Computed values

We ran HSE03 on AgSn2Te3 (Immm) and found that its computed band gap is 0.0 eV.
We ran DFT-HSE06 on In3Sn2 (P-3m1) and found that its computed band gap is 0.0 eV.
We ran DD-r2SCANH on NaRhS₂ (P3̄m1) and found that its computed band gap is 1.8 eV.
When CuKO (I4/mmm) (biaxially strained by -3% in the (001) plane) is calculated with DFT-r2SCAN, the computed band gap is 1.7 eV.
When CoHf₂V₃ (R3̄m) (uniaxial ε_[112̄0] = +2%, ε_⊥ = 0) is calculated with DFT-HSE06, the computed band gap is 0.0 eV.
We ran rVV10 on Ga₂STe (P6₃mc) (+2.4% biaxial strain parallel to (0001), zero out-of-plane strain) and found that its computed band gap is 0.5 eV.
When CuMg₂Pd (P4/mmm) is calculated with DFT-HSE06, the computed band gap is 0.0 eV.
We ran DFT-PBEsol on CaLaZnSbO6 (Cm) and found that its computed band gap is 2.5 eV.
We ran HISS on GaIn₃P₄ (Pmm2) and found that its computed band gap is 2.1 eV. Measurements on In0.75Ga0.25P (P63mc) find a band gap of 1.6 eV (nanostructure, 10 K, photoluminescence assigned to band-to-band emission).
We ran DFT-HSE06 on zinc-blende beryllium selenide (F4̄3m) (under +3.38% shear between [001] and [110]) and found that its computed band gap is 3.4 eV. In experiments on unstrained BeSe (F-43m), the band gap is 4.2 eV.
When AlGaNP (P3m1) is calculated with DFT-HSE06, the computed band gap is 0.0 eV.
When Li₄S₃Te (P1) is calculated with B1WC, the computed band gap is 2.3 eV.
We ran DFT-HSE06 on Pb₇Pd₅ (I4mm) (using the Pd₅Sn₇ cell parameters) and found that its computed band gap is 0.0 eV.
When TaW₆ (R3̄m) is calculated with vdW-DF2, the computed band gap is 0.0 eV.
When BiNa₃S₄ (I4̄2m) (using the Ag₃BiS₄ cell parameters) is calculated with evGW@r2SCAN, the computed band gap is 3.9 eV.
We ran HSE03 on Mo₂SSe₃ (C2/m) (using the Zr₂SSe₃ cell parameters) and found that its computed band gap is 0.0 eV.
We ran DFT (LDA) on ZrPb (Cmcm) and found that its computed band gap is 0.0 eV.
When MgSe₃Te₂Zn₄ (R3m) is calculated with HISS, the computed band gap is 2.0 eV.
When Cd2CuInSe4 (Cm) is calculated with rev-vdW-DF2, the computed band gap is 0.0 eV. Experimentally, Cd2CuInSe4 (alloy, F-43m) has a band gap of 1.05 eV.
When GeNi₂PrSi (Cmcm) is calculated with DFT-PBEsol (remark: not the ground state), the computed band gap is 0.0 eV.
We ran HSEsol on HInSe (P1̄) and found that its computed band gap is 0.0 eV.
We ran RS-DDH on C₃Lu₂N₆ (R3̄c) and found that its computed band gap is 6.3 eV.
We ran PBEsol+D3(BJ) on OSSr₂ (R3̄m) and found that its computed band gap is 2.3 eV.
We ran r2SCAN+rVV10 on BiGaK₂O₄ (P2/m) and found that its computed band gap is 1.6 eV.